## VWO5 [Pmc2_1]
GGA-PBEsol results
formation energy: -2.2 eV per atom

## Mn3GaN [Pm-3m]
GGA-PBE results
volume: 11 Å³ per atom
observed: volume = 11.85 Å³/atom (diffraction)